V2Se5 in No. 11 by vdW-DF-cx -> total magnetic moment per atom 0.2 μB per atom
barium calcium tungstate in No. 12, +2% uniaxial strain along [001] by DFT-r2SCAN -> frequency of the lowest Γ-point optical mode (negative values denote imaginary frequencies) 40.29 cm⁻¹, mean electronic dielectric constant ε∞ 4.167, n∞ (orientational average) 2.041
YScIn2N4 in P4mm, -3% uniaxial strain along [001], other dimensions held by DFT-PBEsol -> energy relative to the unstrained structure 12.43 meV atom⁻¹, uniaxial stress σ (positive in tension) -11.06 GPa
Au4H4SeS3 in No. 8, -2.4% biaxial strain in the (100) plane, other dimensions held by rVV10 -> energy relative to the unstrained structure 4.170 meV atom⁻¹, average in-plane stress (σxx + σyy)/2 (tensile > 0) -1.549 GPa
CdBa2B2O6 in No. 12 by DFT-r2SCAN (remark: without LO-TO splitting) -> ω_max(Γ) 1230 cm⁻¹
BaPt2Zn2 in I4/mmm, +3.38% shear strain between [100] and [001] by DFT-r2SCAN -> average nearest-neighbor distance 2.722 Å, minimum first-shell coordination distance d_min of Pt 2.568 Å, longest Pt bond length in the first coordination shell 2.721 Å
ZrPSe in No. 71 by PET-OMat-S (machine-learned potential) -> frequency of the lowest Γ-point optical mode (negative values denote imaginary frequencies) 114.1 cm⁻¹
CuCd2GaSe4 in I-4, -3.6% biaxial strain in the (110) plane, other dimensions held by GLLB-SC -> theoretical minimum direct band gap 1.172 eV
Ti6TeSe3 in Amm2 by r2SCAN+D3(BJ) -> DOS near EF (about ±0.4 eV) 0.581 states/eV per atom, max. Γ phonon freq. (computed cell) 336.5 cm⁻¹, enthalpy of mixing ΔH_mix from the I4/mmm end members Ti3Te2 and Ti3Se2 7.596 meV atom⁻¹
gallium(III) sulfide in No. 44, -0.5% biaxial strain in the (001) plane by PET-MAD-S 1.6 (machine-learned potential) -> average volume per atom 22 Å3/atom; vs experimental value: unstrained Ga2S3 (Cc): volume = 21.34 Å³/atom (294 K, diffraction)
BaPdNiAl in R3m by DFT-r2SCAN -> theoretical Eg 0.0 eV
Rb2AsPS4 in No. 1 by rev-vdW-DF2 (remark: doubtful) -> effective mass of electrons 1.58 m0
ZnRuBa2O6 in No. 225 by DFT-HSE06 (remark: not the ground state) -> max. atomic spin moment ms 1.139 μB
LaScMo10 in I4/mmm by DFT-HSE06 -> average volume per atom 17 Å3/atom
PbZrBa2O6 in No. 225, +0.5% uniaxial strain along [111] by DFT-PBEsol -> static k value 52
Ag2In2Se3S in Pm by MS0 -> theoretical Eg 0.0 eV
SnPd2Mg in No. 225 by SCAN -> DOS near EF (about ±0.2 eV) 0.338 states/eV per atom, average Fermi velocity 10.15 10⁵ m/s
In2Pt in No. 140, on the lattice of RhIn2 by optB88-vdW (remark: doubtful) -> DOS near EF (about ±0.2 eV) 0.482 states/eV per atom
CuRb2Cs3Sb2 in No. 166 by DFT-HSE06 -> theoretical minimum direct band gap 1.886 eV
GaAl4As2P3 in I-4m2 by TPSS -> formation energy per atom -0.5 eV/atom
Ti3Sc2N4 in No. 164 by DFT-r2SCAN (remark: doubtful) -> DOS near EF (about ±0.2 eV) 0.389 states/eV per atom
LiNaS in No. 216 by PBEsol+D3(BJ) -> Hill-averaged shear modulus GH 17.57 GPa, Young's modulus E in the Hill approximation 45.73 GPa, c11 71.19 GPa, c12 22.08 GPa, c44 14.00 GPa
PtMnSe4 in P2/m by DFT-PBEsol (remark: not the ground state) -> total magnetic moment per atom 0.5 μB per atom
Cu4CdSrO6 in No. 25 by MACE-MPA-0 (machine-learned potential) -> formation energy per atom -1.1 eV/atom